GaAl3N4 (space group C2/m), -3% biaxial strain in the (001) plane by WC -> calculated band gap 3.07 eV [observed: GaAl3N4 (alloy, P63mc): band gap = 5.2 eV (film, doped, 295 K, photoluminescence)]